Computed values

| compound | symmetry | case | theory | remark | result | experiment |
|---|---|---|---|---|---|---|
| Pt4Ru5 | I4/mmm | Fe_Pt, 1 of 12 replaced | r²SCAN+rVV10 | - | density of states N(E) averaged over approximately E_F ± 0.4 eV 0.901 states/eV per atom; spin polarisation of the electronic states near the Fermi level 0.37 %; M_tot per cell 1.552 μ_B; maximum local spin moment 3.162 μ_B | - |
| Cu2CdSiSe4 | Pmn21 | O substituting for Se (site 2 of 3), 1 in 16 | SevenNet-0 (machine-learned potential) | - | substitutional energy -1.5 eV | - |
| PtRu2Sc3 | P-3m1 | - | r²SCAN | - | density of states N(E) averaged over approximately E_F ± 0.4 eV 0.387 states/eV per atom | - |
| CrTi2CN2(010) slab | Immm | film 8.3 angstroms in thickness | HSE06 | - | net magnetization 0.5 μ_B/atom | - |
| CuLiMgSiSTe3 | P1 | - | PET-OMAD-S+D3(BJ) (machine-learned potential) | - | V/N 25 A^3/atom | - |
| FeScSi | P4/nmm | - | r²SCAN | without LO-TO splitting | top zone-centre optical mode 409 1/cm | - |
| Ti2TeSe6 | C2/m | two-dimensional structure, 2 ML | HSE12 | - | computed minimum direct band gap 0.897 eV | - |
| Ni2MoSi3 | Pmc2_1 | neutral Ni_Si (9-fold site), supercell size: 24 atoms | PBEsol | - | density of states N(E) averaged over approximately E_F ± 0.4 eV 0.504 states/eV per atom | - |
| Ti8C3N4 | C2/m | neutral N vacancy (site 2 of 3), 30-atom cell, from the pure elements | optB88-vdW | doubtful: it includes the strain energy of another functional's geometry | defect formation energy 5.5 eV | - |
| V5WRu4 | P4/mmm | - | PBEsol | - | density of states N(E) averaged over approximately E_F ± 0.2 eV 1.173 states/eV per atom | - |
| RuTaSi | P2_1/m | - | HISS+SOC | - | density of states N(E) averaged over approximately E_F ± 0.4 eV 0.418 states/eV per atom | - |
| VPbAsO6 | P312 | - | r²SCANh | - | computed widest gap in the density of states around E_F 1.268 eV; computed gap between the highest occupied and lowest unoccupied levels 1.268 eV | - |
| SnPbCa2O6(010) slab | P2_1/c | film 8.7 angstroms in thickness | r²SCAN | - | E_vac − E_VBM 6.4 eV | - |
| RbAgO2 | C2/c | (100) surface, 13.1 Å film | PBEsol | - | electron affinity χ 4.2 eV | - |
| ε-InSe | - | - | HSE06+D3(BJ) | - | computed widest gap in the density of states around E_F 1.143 eV; computed gap between the highest occupied and lowest unoccupied levels 1.143 eV | band gap = 1.31 eV (4 K, near-band-edge photoluminescence peak) |
| CuNiSr2P2(11-20) slab | P-6m2 | film 7.9 angstroms in thickness | AM05 | doubtful: it includes the strain energy of another functional's geometry | surface energy γ 1.2 J/m^2 | - |